First-principles data

formula & space group & case & experiment & functional & result \\
\hline
ordered PbZr$_{0.75}$Ti$_{0.25}$O$_{3}$ & Pm & - & - & r2SCAN & calculated band gap 3.27 eV \\
CdAsP & I212121 & - & - & HSE06 & calculated least direct gap 1.76 eV; calculated band gap with spin-orbit coupling 1.16 eV; density 5.05 g/cm³; energy above competing phases 37 meV/atom \\
ZnAl2O4 spinel & Fd-3m & - & - & an optimally tuned hybrid with spin-orbit coupling & calculated band gap 7.53 eV \\
Ca$_{5}$Zr$_{3}$F$_{22}$ & P2$_{1}$2$_{1}$2 & - & - & r2SCAN & bulk modulus 92 GPa \\
Ta2VB4 & Immm & (110) surface & - & r2SCAN & work function 4.39 eV \\
ScCoGa$_{5}$ & P4/mmm & - & - & r2SCAN & density 6.81 g/cm³; energy above competing phases -22 meV/atom; cohesive energy 3.71 eV/atom; states at Fermi level 0.29 per eV per atom \\
Sc$_{5}$Pt$_{2}$Bi & I4/mcm & - & - & r2SCAN & density 7.90 g/cm³; energy above competing phases 38 meV/atom; cohesive energy 5.18 eV/atom; states at Fermi level 0.92 per eV per atom \\
Ti3Fe & Immm & - & - & r2SCAN & largest atomic moment 1.20 μB; magnetisation 0.09 T; size of the spin polarisation at Fermi level 15 % \\
Ti$_{3}$Zn$_{3}$N & Fd$\bar{3}$m & - & - & HSE06 & calculated band gap 0.00 eV \\
NbNiB$_{2}$ (102) surface & Pnma & NM calculation & - & r2SCAN & surface energy 3.17 J/m2 \\
Mo$_{11}$RuSi$_{24}$ & P1 & - & - & r2SCAN & calculated band gap 0.00 eV \\
pyrite-type zinc peroxide & - & - & ZnO2 (Pa-3): band gap = 4.6 eV (nanostructure, optical absorption) & HSE06 & calculated band gap 4.47 eV \\
MnSi$_{2}$Te$_{4}$ & R$\bar{3}$m & - & - & r2SCAN+rVV10 & largest atomic moment 4.09 μB; magnetisation 0.00 T; size of the spin polarisation at Fermi level 0.00 %; lead of parallel spins over the best other order -49 meV per magnetic atom \\
HfTaVN (110) surface & P4/nmm & - & - & r2SCAN & surface energy 2.20 J/m2 \\
Zr$_{15}$GeO$_{32}$ (1$\bar{3}$1) surface & P1 & - & - & r2SCAN & surface energy 1.31 J/m2 \\
pyrochlore gadolinium ruthenate & - & - & - & r2SCAN & density 7.79 g/cm³; energy above competing phases -14 meV/atom; cohesive energy 6.08 eV/atom \\
Gd$_{7}$LuNb$_{8}$O$_{32}$ & C2 & - & - & HSE06 & calculated band gap 5.24 eV \\
BaOsB & P4/nmm & - & - & r2SCAN & formation energy -0.22 eV/atom \\
Sr2LaGaO5 & Fmmm & - & - & r2SCAN+U, at the ground state's structure & estimated depth of Ce³⁺'s 5d level below the conduction band 0.53 eV \\
ordered BaSn$_{0.125}$Ge$_{0.875}$O$_{3}$ & P1 & - & - & r2SCAN & electronic permittivity by r2SCAN 3.10 \\
VNiGa & P4mm & - & - & r2SCAN & formation energy -0.25 eV/atom \\
CoOsAl$_{2}$ & P4/mmm & - & - & r2SCAN & formation energy -0.49 eV/atom \\
ordered Hg$_{0.75}$Cd$_{0.25}$Se & Pmn2$_{1}$ & - & - & HSE06 & calculated least direct gap 0.29 eV; calculated band gap with spin-orbit coupling 0.17 eV \\
L12 Fe$_{3}$Ga & Pm$\bar{3}$m & - & - & r2SCAN & shear modulus 62 GPa; Young's modulus 166 GPa \\